tetragonal ordered Ni₃In₀.₅Ga₀.₅ [P4/mmm, #123], Ga_In⁰ center, 32-atom supercell / PBEsol (remark: doubtful: a reported test of magnetic order or of stability may not show what is said of it) / net μ_spin per cell: 5.832 μ_B
Ga2Te5 [I4/m], Ru substituting for Ga, 1 in 8 / r2SCAN / substitution energy E_sub: 2.33 eV
monoclinic PbSe₂Sn₂Te [P2₁, #4], Au_Sn center, 1 of 8 replaced / r2SCAN / lattice parameter a: 6.429 angstrom / lattice parameter b: 6.404 angstrom / c lattice constant: 9.852 angstrom / average distance from the dopant site to its 6 nearest neighbors: 3.118 angstrom / ΔV_atom/V_atom: -1.360 %
rhombohedral HoS₂Tl [R-3m, #166] / MS-PBEl (remark: not the ground state) / net magnetization: 1.00 μ_B/atom
trigonal CoFe₅(11-20) surface [P-3m1, #164], t_film = 5.9 Å / vdW-DF2 / work function φ: 5.17 eV
GeSeTe [P3m1], sheet, 4 layers / r2SCAN+rVV10 / DOS within ~0.2 eV of EF: 0.521 states/eV per atom
MnRuNiGa [F-43m], neutral Ni-on-Ga antisite, 32-atom cell / r2SCAN (remark: doubtful: the average over energy may be far from the value at the Fermi level itself, and can even change the other way) / DOS within ~0.4 eV of EF: 0.594 states/eV per atom / spin polarization P close to the Fermi level: 49.19 %
monoclinic AsCs₂Tl [P2₁/m, #11] / SCAN / calculated largest energy gap near the Fermi level: 0.229 eV / calculated energy separation between the highest filled and lowest empty states: 0.229 eV
monoclinic ordered Sn₀.₁₂₅Ge₀.₇₅Si₀.₁₂₅ [Cm, #8], Va_Si⁰ center (next to 4 Ge), 48-atom supercell / HSE06 (remark: doubtful: a label or description may not fit the structure that was computed) / DOS within ~0.4 eV of EF: 0.102 states/eV per atom
La2BiO2 [I4/mmm], Ce substituting for La, 10% Ce / LDA (remark: doubtful: the average over energy may be far from the value at the Fermi level itself, and can even change the other way) / DOS within ~0.4 eV of EF: 0.704 states/eV per atom
orthorhombic Ac₄Cl₅Co(100) surface [Immm, #71], t_film = 8.0 Å / vdW-DF2 (remark: doubtful: the gap is so narrow that the bands may be crossed or inverted) / calculated band gap: 0.04 eV
trigonal Co₃Fe₂Ge(10-10) surface [P-3m1, #164], t_film = 13.8 Å / PBEsol+DMFT / highest long-lived on-site d-electron moment in the paramagnetic (PM) phase: 2.648 μ_B / largest equal-time local magnetic moment of any d shell: 2.810 μ_B
famatinite-type Cu₃SbSe₄, Nb_Sb center, 1 of 4 replaced / PBEsol / substitution energy E_sub: -1.04 eV
trigonal Ag₃Mn₃Na₃STe₅ [P31m, #157], dopant pair: middle / PBEsol (remark: not the ground state) / net μ_spin per cell: 30 μ_B / maximum local spin moment: 4.239 μ_B / E_int of the pair (< 0 for attraction): -0.069 eV
roquesite (CuInS₂) / HSE06 / formation energy: -0.64 eV/atom; vs expt.: formation enthalpy = -0.574 eV per atom (give or take 0.034, from 902 to 1,110 K, by Knudsen-cell mass spectrometry)
cubic AlY₂Zn(110) surface [Fm-3m, #225], t_film = 10.0 Å / r2SCAN+D3(BJ)-ATM+SOC / surface energy γ: 1.33 J m⁻²
Ti3Ni4 [R-3], Ta substituting for Ni (14-fold site), 1 in 16 / HSE06 / DOS within ~0.4 eV of EF: 0.652 states/eV per atom
monoclinic AsCdCs₂H [P2₁/m, #11] / r2SCAN / minimum nearest-neighbour distance: 1.887 angstrom
A15 Nb3Sn [Pm-3n], Mg substituting for Sn, 1 in 8 / PBEsol / lattice parameter a: 5.255 angstrom / average distance from the dopant site to its 12 nearest neighbors: 2.940 angstrom / ΔV_atom/V_atom: -0.197 %
orthorhombic Hf₃P [Cmcm, #63], Hᵢ⁰ center, 24-atom supercell, Hf-rich conditions / PET-OMat-S (machine-learned potential) / energy of formation: -0.52 eV
NaGaO2 [I-42d], (110) surface, 7.3 Å film / r2SCAN / ionization potential: 5.96 eV
triclinic Al₂B₂GaInP₆ [P1, #1] / r2SCAN / effective mass of electrons: 0.35 m₀
monoclinic CaPS₃ [C2/m, #12], 2D form, 1 ML / HSE06+D3(BJ) / calculated minimum vertical band gap: 3.737 eV
orthorhombic CaO₆Pb₂Pt [Cmmm, #65], Hᵢ⁰ center, 30-atom supercell / AM05 / DOS within ~0.4 eV of EF: 0.107 states/eV per atom